First-principles data

Formula; Symmetry; System; measured; Method; Cell volume per atom [A^3/atom]
C₆FI₂N₃O₆; No. 5; +1% [001] uniaxial strain; -; HSE06+D3; 17
ZnCu₂Pt₂; No. 166; -; -; PET-OMat-S (machine-learned potential); 14
PtSnTiSe₆; No. 149; at 8 GPa; -; DFT (LDA); 19
Ge6Se5Te; C2/m; -1% uniaxial strain along [010]; -; DFT-PBEsol; 22
Zr₂SrBaO₆; No. 44; -; -; rigid-ion Morse (force field); 15
Pt3In2; P63/mmc; -2% uniaxial strain along [1-100]; -; DFT-PBEsol; 18
Pb₂SrBaTe₄; No. 10; -; -; SOGGA; 36
Pt₂TiS₂Se₄; No. 156; at 0.5 GPa; -; DFT (LDA); 19
Y₈AsPS₄; No. 38; -; -; MACE-MPA-0 (machine-learned potential); 23
AgCu₂Pd; No. 123; -; -; PET-OMat-S (machine-learned potential); 14
In₄NP₂As; No. 6; -2% equibiaxial strain in (100); -; GFN1-xTB (tight binding); 24
chalcopyrite silver gallium selenide; -; -; volume = 24.42 Å³/atom (diffraction); DFT (LDA); 24
SnPdAg₂; No. 156; -; -; DFT (LDA); 17
Hg₂STe; No. 122; -; -; Stillinger-Weber (force field); 29
Al₃Ni₄Ti; No. 139; -; -; BEEF-vdW; 13
β-ZrPt; -; -; volume = 18.13 Å³/atom (diffraction); DFT-PBEsol; 18
Ag₂CaLi₂As₂; No. 166; +1.5% [0001] uniaxial strain; -; mBEEF; 19
CoPtO₂ delafossite; -; -; -; DFT (LDA); 10
PdTl₂F₃Br; No. 38; -; -; WC; 22
GaIrNbLi; No. 216; -; -; HSE12; 14
PtCu₃RuTa; No. 160; -; -; DFT-r2SCAN; 13
Hf5Al2N3; R-3m; +1% uniaxial strain along [11-20]; -; DFT-r2SCAN; 15
Ge₄SSe₃; No. 6; -; -; rev-vdW-DF2; 23
FeCoPt2Ni2; P-6m2; at 4 GPa; -; EAM (force field); 12